Calculated properties

Experiment gives SiO2 (rutile (stishovite), P42/mnm) a highest zone-centre phonon of 967 cm⁻¹ (Raman scattering). When SiO2 (silicon(IV) oxide) (space group P-3m1) is calculated with rVV10 (remark: without LO-TO splitting), the ω_max(Γ) is 807 cm^-1.
When rutile niobium(IV) oxide (P = 2.5 GPa) is calculated with PBEsol (remark: without LO-TO splitting), the ω_max(Γ) is 679 cm^-1.
We ran r2SCAN on half-Heusler TaFeSb (space group F-43m) (under biaxial strain of +1.6% in the (111) plane) (remark: without LO-TO splitting) and found that its ω_max(Γ) is 276 cm^-1.
We ran SevenNet-0 (machine-learned potential) on Ca2SnF8 (space group C2/m) (remark: without LO-TO splitting) and found that its ω_max(Γ) is 577 cm^-1.